DFT results

With r²SCAN+rVV10 shifted to the HSE06 gap, we obtain for Pb2InNpBr8 [P2/m] an onset of direct absorption at 1 per μm of 3.37 eV, a calculated onset above band gap of 0.70 eV, an onset of direct absorption at 10 per μm of 4.10 eV, a direct absorption at 589 nm of 0.00 per μm and an efficiency of an ideal solar cell 0.5 μm thick by direct absorption of 1.7 %. Calculations on La2Ga3 [Cmcm] with r2SCAN yield a shear modulus of 38.6 GPa, a Young's modulus of 95.2 GPa, a Poisson ratio of 0.23, a density of 6.31 g/cm³, a hydrostatic bulk modulus of 58.8 GPa and a universal anisotropy index of 0.42. With r2SCAN, we obtain for Sc3Au4Al7 [C2/m] a resistivity times mean free path along worst axis of 43.3 ×10⁻¹⁶ Ω m². Calculations on Ru2InP [Pmmn] with r2SCAN yield a permittivity at 633 nm (ε1) of 6.2 and a permittivity at 633 nm (ε2) of 13. With r²SCAN+U+rVV10, we obtain for Cs2CdCrCl6 [I4/mmm] an effective density of valence states at 300 K of 2.5e+19 per cm³, a distance to the next valence band of its spin of 1.18 eV and a distance to the valence top of the other spin of 2.24 eV. Calculations on Ba2IrAgN [P4/mmm] with r²SCAN+rVV10 yield a mean Bader charge (Ba) of 1.24 e, a mean Bader charge (Ir) of -0.35 e, a mean Bader charge (Ag) of -0.85 e and a mean Bader charge (N) of -1.28 e. With r2SCAN, we obtain for Ni9SbAs2 [P4/mmm] an electrons per atom (filled shells, As 4s) of 1.7, a band centre from the Fermi level (filled shells, As 4s) of -12.68 eV, an electrons per atom (filled shells, As 4p) of 3.7 and a band centre from the Fermi level (filled shells, As 4p) of -5.73 eV. Calculations on CeAl2AmO6 [Imm2] with r²SCAN+U yield a mean Bader basin volume (Ce) of 15.8 Å³, a mean Bader basin volume (Al) of 3.1 Å³, a mean Bader basin volume (Am) of 16.2 Å³ and a mean Bader basin volume (O) of 11.4 Å³. Calculations on La7PBr12 [R-3] with r²SCAN+rVV10 yield a bulk over shear modulus of 1.89, a longitudinal sound speed of 2.72 km/s, a transverse sound speed of 1.52 km/s, a mean sound speed of 1.69 km/s, a Debye temperature of 155 K and a minimum lattice thermal conductivity of 0.30 W/(m K). With r2SCAN, we obtain for BaAg2Al2 [I4/mmm] an interband ε2 (3 eV) of 7.5 and an interband ε2 (5 eV) of 3.8. Calculations on C5H6CoO4 [P2/c] with r²SCAN+rVV10 yield a mean Bader charge (Co) of 1.39 e, a mean Bader charge (H) of 0.05 e, a mean Bader charge (C) of 0.66 e and a mean Bader charge (O) of -1.26 e. Calculations on RbPb2LaBr8 [P2/m] with r²SCAN+rVV10 yield an electron mass (along b) of 0.34 m_e, an electron mass (at 11° from c) of 1.4 m_e and an electron mass (at 11° from the normal to the bc plane) of 4.2 m_e. With r2SCAN, we obtain for YScIrZn [F-43m] a nearest neighbours (Sc–Ir) of 2.92 Å, a nearest neighbours (Y–Ir) of 2.92 Å and a nearest neighbours (Y–Zn) of 2.92 Å. With r2SCAN, we obtain for ordered Ag3In0.8Al0.2 [P4/mmm] an electrons per atom (filled shells, Al 3p) of 2.6 and a band centre from the Fermi level (filled shells, Al 3p) of -3.47 eV. Calculations on TiCrP [Pnma] with r2SCAN yield a field gradient Vzz (Ti) of -1.72 ×10²¹ V/m², a field gradient's asymmetry (Ti) of 0.36, a quadrupole coupling size (Ti) of 10.3 MHz, a highest NQR line (Ti) of 2.18 MHz, a field gradient Vzz (Cr) of 2.13 ×10²¹ V/m² and a field gradient's asymmetry (Cr) of 0.25. With r2SCAN, we obtain for Fe3Rh2Pd3 [Pmmm] a net magnetic moment of 1.6 μB/atom. Calculations on ScNiIrZn [Pmmm] with r2SCAN yield a plasma frequency of 3.42 eV, a rms Fermi velocity of 5.88 ×10⁵ m/s, a resistivity times mean free path of 26.1 ×10⁻¹⁶ Ω m², a lowest plasma frequency of 3.09 eV, a highest plasma frequency of 3.84 eV and a resistivity times mean free path along best axis of 20.8 ×10⁻¹⁶ Ω m². Calculations on Ti3Nb3Ir2 [R32] with r2SCAN yield a shear modulus of 83.1 GPa, a Young's modulus of 220 GPa, a Poisson ratio of 0.32, a density of 10.3 g/cm³, a hydrostatic bulk modulus of 208 GPa and a universal anisotropy index of 0.32. With r2SCAN, we obtain for Ba4Sr15Mg [P4/mmm] a formation energy of 0.0 eV/atom. Calculations on K6VP4 [P63mc] with r²SCAN+rVV10 yield a formation energy of -0.5 eV/atom. With r²SCAN+rVV10, we obtain for TlHIBr [R3m] a nearest neighbours (H–Br) of 1.54 Å, a nearest neighbours (H–I) of 2.13 Å and a nearest neighbours (Tl–I) of 3.39 Å. With r2SCAN, we obtain for Ca2AgZn [P4/mmm] a plasma frequency of 6.09 eV, a rms Fermi velocity of 7.04 ×10⁵ m/s, a resistivity times mean free path of 10.2 ×10⁻¹⁶ Ω m², a lowest plasma frequency of 5.85 eV, a highest plasma frequency of 6.21 eV and a resistivity times mean free path along best axis of 10.0 ×10⁻¹⁶ Ω m². With r²SCAN+U+rVV10, we obtain for Cs3Fe2Cl9 [P63/mmc] a bulk modulus of 17 GPa. With HSE06, we obtain for cobalt sulfoantimonide [Pbca] a calculated band gap of 1.0 eV. When it is measured, the optical gap is 0.62 eV (roughly, below 200 K, by extrapolating the optical absorption edge, on a single crystal). Calculations on Y2CoNi [Amm2] with r2SCAN yield a plasma frequency of 2.17 eV, a rms Fermi velocity of 2.48 ×10⁵ m/s, a resistivity times mean free path of 31.0 ×10⁻¹⁶ Ω m², a lowest plasma frequency of 0.63 eV, a highest plasma frequency of 2.70 eV and a resistivity times mean free path along best axis of 21.8 ×10⁻¹⁶ Ω m². Calculations on CdMnInCl5 [C2/c] with r²SCAN+U+rVV10 yield a Neel temperature of 1.9 K, a mean field temperature of 2.9 K, a Curie Weiss temperature of -3.8 K, a magnon bandwidth of 0.38 meV, a fastest magnon speed of 0.21 km/s and a slowest magnon speed of 0.05 km/s. With r2SCAN, we obtain for Rh8InSb2 [Immm] a formation energy of -0.2 eV/atom. Calculations on C6H8N4O4 [Cc] with r²SCAN+rVV10 yield an electrons per atom (filled shells, C 2p) of 2.5, a band centre from the valence band top (filled shells, C 2p) of -5.36 eV, an electrons per atom (filled shells, H 1s) of 0.6, a band centre from the valence band top (filled shells, H 1s) of -6.78 eV, an electrons per atom (filled shells, O 2p) of 4.5 and a band centre from the valence band top (filled shells, O 2p) of -2.99 eV. With r2SCAN, we obtain for Y3RhPt2In2Ge [Amm2] an absorption of a small sphere in water (400 to 700 nm) of 13 μm²/μm³ and an absorption of a small sphere in water (700 to 1350 nm) of 7.3 μm²/μm³. With r2SCAN, we obtain for Hf2CoNi [Fm-3m] a colour CIELAB (L*) of 74, a colour CIELAB (a*) of 0.00, a colour CIELAB (b*) of 5 and a colour CIELAB (C*) of 5. Calculations on iron(III) borate [P21/c] with r²SCAN+U yield an electron density of states mass of 20 m_e, an effective density of conduction states at 300 K of 2.3e+21 per cm³, a distance to the next conduction band of its spin of 0.00 eV, a hole mass of 4.6 m_e, a hole density of states mass of 9.7 m_e and an effective density of valence states at 300 K of 7.6e+20 per cm³. Calculations on Ba7Sc7F34 [C2/m] with r2SCAN yield a mean electron effective mass of 47.00 m_e.